DFT results

* Ga₂Al₅P₄As₃ in No. 160, under biaxial strain of +1.5% in the (10-10) plane: PBEsol mean atomic volume 21.8 Å³ per atom
* stannite-type copper cadmium tin selenide: PET-MAD-S 1.6 (machine-learned potential) mean atomic volume 24.6 Å³ per atom [observed: volume 24.26 Å³/atom (diffraction)]
* Co3B in I-42m: r2SCAN (remark: doubtful) mean atomic volume 9.2 Å³ per atom [observed: Co3B (Pnma): volume 9.54 Å³/atom (diffraction)]
* InBN₂ in No. 156: rev-vdW-DF2 mean atomic volume 13.1 Å³ per atom
* high-temperature hexagonal barium monoaluminate, under biaxial strain of -2.4% in the (0001) plane: rigid-ion Morse (force field) mean atomic volume 14.2 Å³ per atom [observed: unstrained BaAl2O4 (P6322): volume 14.82 Å³/atom (diffraction)]
* MgC2 in P42/mnm, -0.75% biaxial strain in the (110) plane: PBEsol mean atomic volume 12.4 Å³ per atom
* magnesium tin oxide (MgSnO₂) in No. 74: r2SCAN+D3(BJ) mean atomic volume 16.3 Å³ per atom
* Hg₅Se₄Te in No. 156: r2SCAN mean atomic volume 30.9 Å³ per atom
* Ga₃Al₂P₂Sb₃ in No. 119: PBEsol mean atomic volume 25.1 Å³ per atom
* intermetallic OsCo₅Ga₆ in No. 71: PET-OMat-S (machine-learned potential) mean atomic volume 12.4 Å³ per atom
* Nb3Mo13 in Amm2, at 5 GPa: PET-OMAD-S (machine-learned potential) mean atomic volume 15.4 Å³ per atom
* Ni₃AgSb₂Bi in No. 8, +1.5% strain applied along the [001] axis: PET-MAD-S 1.6 (machine-learned potential) mean atomic volume 18.4 Å³ per atom